Within r2SCAN, Mn2Fe3Ga3 (Cm) is found to have a crystallographic density Dx of 7.69 g/cc, an energy above the convex hull of competing phases of 72 meV atom⁻¹, a cohesive energy of 3.73 eV per atom and a density of states at the Fermi level of 0.52 per eV per atom.
Within the RPA on a second structure type (on r2SCAN's orbitals), zinc-blende GaBi (F-43m) is found to have a relative energy of the rocksalt phase in the random-phase approximation of 120 meV atom⁻¹.
Within HSE06+MBD-FI (on r2SCAN+rVV10's structures), Bi2MnTe4 (R-3m) (scheme: MBD-FI, parts: layers) is found to have an exfoliation energy E_exf from HSE06 with the MBD-FI dispersion correction of 14.9 meV/Å^2.
ordered inverse spinel zinc orthotitanate was studied in r2SCAN, quasi-harmonic to first order, where its αV/3 at 300 K (r2SCAN) equals 8.5 10⁻⁶/K, its r²SCAN mean coefficient of linear thermal expansion (CLTE) between 300 and 1000 K equals 10.0 10⁻⁶/K, its Grüneisen γ (300 K, r²SCAN) equals 1.49 and its constant-volume thermal pressure coefficient at 300 K from the r2SCAN functional equals 4.47 MPa/K. As measured, Zn2TiO4 (alloy, Fd-3m) has a linear thermal expansion coefficient of 11.7 10⁻⁶/K (293 to 1298 K, high-temperature powder XRD).
a LaSnBi(111) slab (No. 129) was studied in r2SCAN+rVV10, where its electron work function equals 3.9 eV.
Mo3Si4 (I4/mmm) was studied in r2SCAN, where its net magnetization equals 0.0 μ_B/atom.
SrCrF₄ (No. 140) was studied in r2SCAN+U (remark: the magnetic order is undecided), where its net magnetization equals 0.7 μ_B/atom.
Within r2SCAN, Mg₄Te₃Se (No. 221) is found to have a net magnetization of 0.0 μ_B/atom.
AgZn2InSe4 (I-42m) was studied in derived from AFQMC on cohesion (with the RPA's size correction), where its correlation energy contribution to cohesion equals 1.29 eV per atom.
a BiInTe(101) slab (No. 62) was studied in r2SCAN+rVV10, where its surface energy per unit area equals 0.5 J/m^2.
Within r2SCAN, GaAl₃As₄ (No. 215) is found to have a volume of 23 Å^3/atom.
Ca4Se3Cl2 (R-3m) was studied in HSE06, where its calculated Eg equals 3.5 eV.
Within r2SCAN, a RbAuO₂(100) slab (No. 63) is found to have a surface energy per unit area of 0.2 J/m^2.
Cd5TeS4 (I-4m2) was studied in HSE06, where its calculated smallest direct band-gap energy Eg,dir equals 1.43 eV and its calculated E_gap with SO coupling equals 1.21 eV. In experiments on CdS0.8Te0.2 (alloy), the optical gap is 2.0 eV (film, direct allowed transition, Tauc plot). In experiments on CdS0.8Te0.2 (alloy, wurtzite, P63mc), the optical gap is 2.0 eV (film, direct allowed transition, optical transmission).
Within r2SCAN, YHf2N (Cmmm) is found to have a volume of 19 Å^3/atom.
Within r2SCAN, In₃AlN₄ (No. 8) is found to have an E_f of -0.4 eV per atom.